Q: What does GGA-PBE give for TaWMo2P4 (space group Cm) (+2% biaxial strain in the (100) plane, other dimensions held)?
A: The density of electronic states g(E) within roughly 0.2 eV on either side of the Fermi level is 0.546 states/eV per atom, the elastic strain energy is 18.43 meV/atom and the mean in-plane stress σ_∥ (positive = tensile) is 9.552 GPa.

Task: estimate the PBEsol+SOC result for a 2D form of YCl.
Answer: WF 4.74 eV

Q: What does optB86b-vdW give for a 2D form of VOCl?
A: The density of electronic states g(E) within roughly 0.2 eV on either side of the Fermi level is 0.779 states/eV per atom, the spin polarization near E_F is 99.94 % and the maximum local spin moment is 1.839 μ_B.

Q: What does SevenNet-0 (machine-learned potential) give for TiCo4Al8 (space group I4/mmm)?
A: The cell volume per atom is 13.5 Å³ per atom.

Task: estimate the GGA-PBEsol result for HfNb3O8 (space group C222) (on the lattice of HfTi3O8).
Answer: density of electronic states g(E) within roughly 0.4 eV on either side of the Fermi level 0.684 states/eV per atom

Q: What does r²SCAN give for a sheet of BiSc5Se2Te7?
A: The average nearest-neighbour interatomic distance is 2.830 Å, the z_max − z_min of the atomic positions is 7.172 Å, the cell length a is 4.118 Å, the b-axis lattice constant is 21.53 Å and the average nearest-neighbor distance at the 6-coordinate Sc site is 2.905 Å.

Task: estimate the BLYP result for ordered TlBr0.5I0.5 (space group P4/mmm).
Answer: cell volume per atom 46.1 Å³ per atom

Q: What does HSE06@PBE give for N-phase NaNbO3?
A: The theoretical direct gap E_g,dir is 4.784 eV.
Experimentally, NaNbO3 (Pbcm) has a smallest direct gap of 4.45 eV (295 K, spectroscopic ellipsometry).

Q: What does HSE give for ordered Ga0.6Al0.4As (space group R3m)?
A: The theoretical energy band gap is 1.78 eV.
In the lab, Ga0.6Al0.4As (alloy, F-43m) shows a band gap of 1.92 eV (film, 296 K, band-edge photoluminescence peak energy, composition by AES).

Task: estimate the SevenNet-0 (machine-learned potential) result for Cu2Mg2CO (space group R3m).
Answer: heat of formation -0.08 eV per atom

Q: What does HSE06@PBE give for a 2D form of Sb2SeTe2 (+0.5% biaxial strain in its plane) (remark: doubtful)?
A: The electron affinity is 4.64 eV.

Task: estimate the optB88-vdW result for HfTa3Si4 (space group Pmmn) (remark: doubtful: it includes the strain energy of another functional's geometry).
Answer: heat of formation -0.20 eV per atom